DFT results

When a single sulfur impurity atom in V5Ga2C3 (R-3m, No. 166) is calculated with r²SCAN, the heat of solution of S on C's site is 1.16 eV, the heat of solution of S on C's site at saturation is 2.91 eV and the change of volume by one atom of S on C's site is 9.2 Å³.
When Mn3Zn5 (Cmmm, No. 65) is calculated with r²SCAN, the lead of the lowest order, collinear or not, over parallel spins is 1 meV per magnetic atom.
We ran r²SCAN on spinel LiTi2O4 and found that its volume is 11 Å³/atom. As measured, it has a volume of 10.55 Å³/atom (diffraction).
When Gd2Si (I4/mcm, No. 140) is calculated with r²SCAN, the energy of formation is -0.6 eV/atom.
When magnesium metaniobate (MgNb2O6) (P4_2/mnm, No. 136) (non-spin-polarized) is calculated with r²SCAN+rVV10, the volume is 11 Å³/atom. Measurements on MgNb2O6 (Pbcn) find a volume of 11.31 Å³/atom (diffraction).
When Nb18CrGa11 (C2) is calculated with r²SCAN, the net moment is 0.0 μB/atom.
When a Ti3W13(122) slab (Amm2, No. 38) is calculated with r²SCAN, the surface energy is 3.6 J/m2.
When ErCuAs2 (P4/nmm, No. 129) is calculated with r²SCAN+rVV10, the energy of formation is -0.9 eV/atom.
When the (311) face of galaxite (manganese aluminum oxide) is calculated with r²SCAN+U+rVV10 (remark: may be polar), the surface energy is 2.0 J/m2.
We ran r²SCAN on Cu3RuO6 (R-3, No. 148) and found that its bulk modulus is 173 GPa.
When Ho4Te3S4 (C2/m, No. 12) is calculated with r²SCAN+rVV10, for its lowest face (remark: 4f levels left out), the surface energy is 0.53 J/m² and the ionisation energy of the face is 5.59 eV.
When ordered SrZr0.75Ti0.25O3 (P-1, No. 2) is calculated with r²SCAN+rVV10, the computed band gap is 3.1 eV.